Calculated properties

HSE06 predicts that HfO2 (space group Pmn21) has a theoretical band gap of 5.5 eV. In experiments on HfO2 (monoclinic, P21/c), the band gap is 5.31 eV (powder, 300 K, diffuse reflectance).
AM05 gives Au2In2Sb (space group P-3m1) a density of states within about 0.4 eV of the Fermi level of 0.400 states/eV per atom.
PBEsol gives Cs2NiRhS4 (space group P2/m) (1 + 1 superlattice) a theoretical band gap of 0.0 eV.
LDA predicts that NbVRu4Zn2 (space group P4/mmm) (1 + 1 superlattice) has a density of states within about 0.4 eV of the Fermi level of 0.672 states/eV per atom.
r2SCAN predicts that ordered CdSi0.5Ge0.5N2 (space group P2221) (2 + 2 superlattice) has a volume of 12 Å³ per atom.
HSE06 gives CaCoAuSiGe (space group Imm2) (1 + 1 superlattice) a theoretical band gap of 0.0 eV.
PBEsol+D3(BJ) predicts that BaHOCl (space group P63mc) has a volume of 21 Å³ per atom.
r2SCAN predicts that YAgTe2 (space group P-3m1) has an electron effective mass of 0.55 electron masses.
PBEsol predicts that ZrTiSi2 (space group Pmn21) has a formation energy of -0.9 eV per atom.
PBEsol gives KAgBr2 (space group Pmmm) (3 + 3 superlattice) an electron effective mass of 0.30 electron masses.
r2SCAN predicts that ordered In0.5Ga0.5P (space group P-421m) (2 + 2 superlattice) has an electron effective mass of 0.31 electron masses. As measured, In0.5Ga0.5P (alloy, F-43m) has an electron mass of 0.092 m_e (film, optically detected cyclotron resonance).
PBEsol predicts that TaTiRu2 (space group Pccm) (2 + 2 superlattice) has a density of states within about 0.4 eV of the Fermi level of 0.740 states/eV per atom.
vdW-DF-cx gives SrCaTi2O6 (space group P4/mmm) (1 + 1 superlattice) a volume of 12 Å³ per atom.
r2SCAN predicts that inverse Heusler Fe2CoGa has a density of states within about 0.4 eV of the Fermi level of 0.768 states/eV per atom, a spin polarisation near the Fermi level of -54.90 % and a largest spin moment on one atom of 2.737 μB.
PET-OMAD-S (machine-learned potential) predicts that LaPtCuZn2 (space group P4/nmm) (remark: doubtful: it relaxed to a cell whose proportions differ from the given one's by over 8%) has a bulk modulus of 90 GPa.
r²SCAN+D3(BJ)+SOC gives 1T-PdSe2 a theoretical band gap of 0.0 eV. In experiments on PdSe2 (layered pentagonal, Pbca), the band gap is 0.5 eV (optical transmission and reflection).